Crystal & Space group & Case & Functional & Result & expt. \\
\hline
PtS2 & P-3m1, no. 164 & two-dimensional crystal, 2-layer & LDA (VWN) & average electron effective mass 0.35 m_e & - \\
ThSiO4 & I41/amd & - & r2SCAN+D4 & average volume per atom 13 Å³/atom & volume = 13.39 Å³/atom (diffraction) \\
Ge3Si5 & Cm & neutral Si vacancy (site 4 of 5), 32-atom cell, Ge-rich & SevenNet-l3i5 (machine-learned potential) & defect formation enthalpy ΔHf 1.7 eV & - \\
GeSnO4 & Cmmm & (100) surface, 13.1 Å film & HSE06@PBE & valence band maximum below the vacuum level 9.3 eV & - \\
hexagonal ReB2 & - & - & PBE & a-axis lattice constant 2.912 angstrom; c 7.490 angstrom & a = 2.9, c = 7.478 Å (hexagonal, powder) \\
CoNiAsSb & P3m1, no. 156 & - & PBEsol & E_form -0.2 eV per atom & - \\
HfSTe & P3m1 & As substituting for S, 1 in 9 & LDA & density of states within about 0.4 eV of the Fermi energy 0.165 states/eV per atom & - \\
Zr2CN & P4/mmm, no. 123 & neutral C-site vacancy (VC), 32-atom supercell & r2SCAN & density of states within about 0.4 eV of the Fermi energy 0.255 states/eV per atom & - \\